Computed values

CF2Gd2 (space group P-3m1)
functional: GGA-PBEsol
volume: 15.1 Å³ per atom

MgTe2Zn (space group R3m)
functional: r²SCAN
volume: 31.1 Å³ per atom

GaAl3O6 (space group R32)
functional: SevenNet-0+D3(BJ) (machine-learned potential)
volume: 8.9 Å³ per atom

GaInO3 (space group R-3), uniaxial strain ∥ [0001]: +0.8%
functional: SevenNet-0 (machine-learned potential)
volume: 11.6 Å³ per atom
measured: unstrained GaInO3 (P63/mmc): volume = 11.42 Å³/atom (diffraction)

Ni3CoAl6 (space group P3m1)
functional: AM05
volume: 13.4 Å³ per atom

InTe2 (space group P-3m1), -1% biaxial strain in the (001) plane
functional: PW91
volume: 31.3 Å³ per atom

MoSe12W3 (space group P4)
functional: GFN1-xTB (tight binding)
volume: 26.2 Å³ per atom

In2GaAl3P6 (space group Cm)
functional: LDA
volume: 21.6 Å³ per atom

Al6TaTi (space group P4/mmm)
functional: EAM (force field)
volume: 16.8 Å³ per atom

STO (space group P4/mbm)
functional: GGA-PBE
volume: 12.2 Å³ per atom
measured: SrTiO3 (Pm-3m): volume = 11.91 Å³/atom (diffraction)

In2Al2SbPAs2 (space group P1), P1 order with 56% unlike pairs
functional: GGA-PBE
volume: 27.1 Å³ per atom

F2LuSe2Y (space group R-3m), (0001) biaxial strain, ε = +0.8%
functional: r2SCAN+D3(BJ)
volume: 20.5 Å³ per atom

alpha-cristobalite silica (space group P4_12_12), (100) biaxial strain, ε = +2%
functional: GGA-PBEsol
volume: 15.6 Å³ per atom
measured: unstrained SiO2 (P41212): volume = 14.40 Å³/atom (338 K, diffraction)

O6RuSnSr2 (space group I4/m)
functional: r²SCAN
remark: not the ground state
volume: 12.8 Å³ per atom

CdIMgP (space group P3m1), (0001) biaxial strain, ε = +1%
functional: r2SCAN+D3(BJ)
volume: 31.1 Å³ per atom

TaTi3Si3Ge (space group Pmm2)
functional: PET-MAD-S 1.6 (machine-learned potential)
volume: 15.1 Å³ per atom

GaAlNP (space group Pmm2), +1% biaxial strain in the (010) plane
functional: MACE-MPA-0 (machine-learned potential)
volume: 15.5 Å³ per atom

lonsdaleite germanium, (10-10) biaxial strain, ε = -0.8%
functional: optB86b-vdW
volume: 23.6 Å³ per atom
measured: unstrained Ge (Fd-3m): volume = 22.64 Å³/atom (298 K, diffraction)

orthorhombic strontium stannate (space group Pnma), uniaxial strain ∥ [010]: +2%
functional: PBE+D3
volume: 13.7 Å³ per atom
measured: unstrained SrSnO3 (Pnma): volume = 13.13 Å³/atom (diffraction)

AlAuGaP3 (space group P3m1)
functional: GGA-PBEsol
volume: 20.3 Å³ per atom

Ga6In6S2Se9Te (space group P31m), (0001) biaxial strain, ε = +3.6%
functional: PBE+D3(BJ)
volume: 28.3 Å³ per atom

InN2Y (space group P4/mmm), at 3 GPa
functional: LDA
volume: 12.9 Å³ per atom

AuGa2Li (space group Fm-3m)
functional: GGA-PBEsol
volume: 15.7 Å³ per atom

Al2F8KTl (space group Cmmm), (001) biaxial strain, ε = +2%
functional: GGA-PBEsol
volume: 13.9 Å³ per atom

Cu3Au-type HfIr3
functional: GGA-PBE
volume: 15.6 Å³ per atom
measured: volume = 15.23 Å³/atom (diffraction)

BiHf2KO6 (space group Amm2)
functional: MACE-MPA-0 (machine-learned potential)
volume: 14.5 Å³ per atom

WMoSe2Te2 (space group P-6m2)
functional: PBE+rVV10L
volume: 23.1 Å³ per atom

PZT 50/50 (space group P4mm), uniaxial strain ∥ [001]: -3%
functional: GGA-PBE
volume: 14.0 Å³ per atom

Ag3Ni3Sn2 (space group Pmm2)
functional: r²SCAN
volume: 15.7 Å³ per atom

hafnium silicate (space group P-3m1)
functional: CHGNet 0.3.0 (machine-learned potential)
volume: 22.6 Å³ per atom
measured: HfSiO4 (I41/amd): volume = 10.73 Å³/atom (diffraction)

cubic PTO
functional: GGA-PBE
volume: 12.5 Å³ per atom
measured: PbTiO3 (P4mm): volume = 12.63 Å³/atom (diffraction)

Ga2AlP3 (space group P3m1), -2.4% uniaxial strain along [1-100]
functional: PET-OMat-S (machine-learned potential)
volume: 20.6 Å³ per atom